Computed values

| compound | symmetry | case | expt. | theory | calculated band gap [eV] |
|---|---|---|---|---|---|
| tetragonal Mg2GeTe4 | I-42m | - | - | r2SCAN | 1.2 |
| monoclinic Cu2P2O7 | P2_1/c | - | - | HSE06 | 3.5 |
| trigonal Hf2Sn3S6Se4 | P3m1 | under 2 GPa pressure | - | HSE06+D3 | 1.3 |
| HgGeO3 | R-3c | - | - | MN12-SX | 1.5 |
| SnSeS | P2/m | - | SnSeS (alloy, P-3m1): band gap 1.59 eV (nanostructure, diffuse reflectance) | HSE06 | 0.0 |
| triclinic ordered ZrMo1.5W0.5O8 | P1 | +1% (001) biaxial strain | - | LDA | 2.9 |
| monoclinic SrPb5Te6 | C2/m | (001) biaxial strain, ε∥ = +3%, ε⊥ = 0 | - | revPBE0 | 2.2 |
| Y4CdAuZn2 | Pmm2 | - | - | PBEsol | 0.0 |
| hexagonal Mg3Y3PtCoAl | P-6 | - | - | LDA | 0.0 |
| Pd3TaTeSe7 | Pm | on the lattice of Pt3TaTeSe7 | - | HSE06+D3(BJ) | 0.0 |
| trigonal TaPt4S7Se3 | P3m1 | - | - | LDA | 0.0 |
| TeAsBr | P3m1 | on the lattice of TeAsI | - | HSE06+D3 | 1.5 |